orthorhombic TaSbO<sub>5</sub> in Pmc2<sub>1</sub>
functional: GGA-PBEsol
cell volume per atom: 13.8 A^3/atom

tetragonal Ni<sub>6</sub>FeSb in P4/mmm
functional: r2SCAN meta-GGA
density of states within about 0.2 eV of the Fermi energy: 0.671 states/eV per atom
spin polarisation in the vicinity of the Fermi level: -54.26 %
largest single-site spin moment (m<sub>max</sub>): 3.212 μ_B

Co2NiGa3 in P4/mmm, -1.5% biaxial strain in the (001) plane
functional: HSE06 hybrid DFT
calculated electronic band gap: 0.00 eV

trigonal BiOF in P3m1
functional: rev-vdW-DF2
E<sub>onset</sub> (α = 10 μm⁻¹): 2.584 eV
reflectivity at 589 nm: 20.10 %
589 nm refractive index: 2.625
589 nm extinction coefficient: 0.000
193 nm refractive index: 2.127
193 nm extinction coefficient: 1.231
experimental value: BiOF (zavaritskite, P4/nmm): refractive index 2.213 (at 589 nm)

trigonal SbS in P-3m1, -0.5% isotropic strain within the (0001) plane
functional: PBEsol+D3
remark: doubtful: it relaxed to a cell whose proportions differ from the given one's by over 8%
cell volume per atom: 23.8 A^3/atom

hexagonal NbZrC<sub>2</sub> in P-6m2, at 5 GPa
functional: mBEEF
density of states within about 0.2 eV of the Fermi energy: 0.475 states/eV per atom
Fermi velocity averaged over the Fermi surface: 4.745 10⁵ m/s

ZrS3 in Cmcm, +1.5% uniaxial strain along [001], other dimensions held
functional: DFT-LDA
orientationally averaged effective hole mass (harmonic average): 2.428 mₑ
experimental value: unstrained ZrS3 (P21/m): hole mass 0.87 m_e (along b, nano-ARPES)

orthorhombic Sn<sub>3</sub>Ge<sub>2</sub> in Imm2, -1.5% [001] uniaxial strain, lateral dimensions fixed
functional: GFN1-xTB (tight binding)
energy relative to the unstrained structure: 1.554 meV atom⁻¹
uniaxial normal stress (compression negative): -1.157 GPa

Ta2N in P-31m, -1.5% biaxial strain in the (0001) plane
functional: r2SCAN meta-GGA
cell volume per atom: 13.1 A^3/atom

monoclinic C<sub>8</sub>H<sub>4</sub>N<sub>2</sub> in P2<sub>1</sub>/c, at 1.5 GPa
functional: HSE06+D3
cell volume per atom: 10.3 A^3/atom
experimental value: C8H4N2 (P21/c) at ambient pressure: volume 11.77 Å³/atom (293 K, diffraction)

orthorhombic Sc<sub>4</sub>SbS<sub>2</sub> in Cmcm
functional: GGA-PBEsol
remark: without LO-TO splitting
highest phonon wavenumber at q = 0 (without LO–TO splitting): 406 cm^-1

Ba2CuAuAs2 in C2/m
functional: GGA-PBEsol
density of states within about 0.4 eV of the Fermi energy: 0.188 states/eV per atom

Y2MnZrS6 in R3
functional: PET-OMat-S (machine-learned potential)
lowest optical phonon frequency at Γ (imaginary shown as negative): 84.74 cm^-1

tetragonal Al<sub>5</sub>Ni<sub>2</sub>Mn in I4/mmm
functional: SOGGA
E<sub>f</sub>: -0.41 eV atom⁻¹

tetragonal In<sub>2</sub>Sc<sub>2</sub>Al<sub>3</sub>N<sub>7</sub> in I4/mmm, +1.5% isotropic strain within the (001) plane
functional: GGA-PBEsol
effective mass of electrons: 0.31 mₑ

hexagonal Zn<sub>6</sub>Gd<sub>2</sub>Ca in P6/mmm
functional: LDA+U+SOC
density of states within about 0.2 eV of the Fermi energy: 0.764 states/eV per atom
largest single-site spin moment (m<sub>max</sub>): 6.945 μ_B
highest atom-resolved orbital moment m<sub>L</sub> in absolute value: 0.003 μ_B

monoclinic PbSr<sub>2</sub>O<sub>2</sub>S<sub>2</sub> in C2/m
functional: GGA-PBEsol
E<sub>f</sub>: -1.73 eV atom⁻¹

Ti3Pt in Pm-3n, +2.25% shear strain between [110] and [001]
functional: r2SCAN meta-GGA
density of states within about 0.2 eV of the Fermi energy: 1.186 states/eV per atom
energy relative to the unstrained structure: 1.302 meV atom⁻¹
shearing stress: 1.193 GPa

Pt8Li in I4/mmm
functional: HSE06 hybrid DFT
density of states within about 0.2 eV of the Fermi energy: 0.612 states/eV per atom

monoclinic ZnBeSe<sub>2</sub> in Pm
functional: GGA-PBEsol
remark: doubtful: it relaxed to a cell whose proportions differ from the given one's by over 8%
cell volume per atom: 19.6 A^3/atom

orthorhombic PbSc<sub>2</sub>Sb in Cmcm
functional: HSE06 hybrid DFT
remark: without LO-TO splitting
highest phonon wavenumber at q = 0 (without LO–TO splitting): 227 cm^-1

trigonal CdMnPbF<sub>6</sub> in P312
functional: HSE06 hybrid DFT
largest single-site spin moment (m<sub>max</sub>): 4.639 μ_B

tetragonal MgCaRb<sub>2</sub>Sb<sub>2</sub> in P-4m2, at the lattice parameters of Rb<sub>2</sub>CaMgBi<sub>2</sub>
functional: PET-OMat-S+D3(BJ) (machine-learned potential)
Hill shear modulus: 11.41 GPa
E<sub>Hill</sub>: 27.84 GPa
single-crystal elastic constant C11: 37.12 GPa
single-crystal elastic constant C12: 6.43 GPa
single-crystal elastic constant C13: 9.58 GPa
single-crystal elastic constant C33: 25.32 GPa

rhombohedral Pb<sub>4</sub>GeS<sub>2</sub>Se<sub>3</sub> in R-3m
functional: HISS
calculated E<sub>g</sub>^dir: 0.836 eV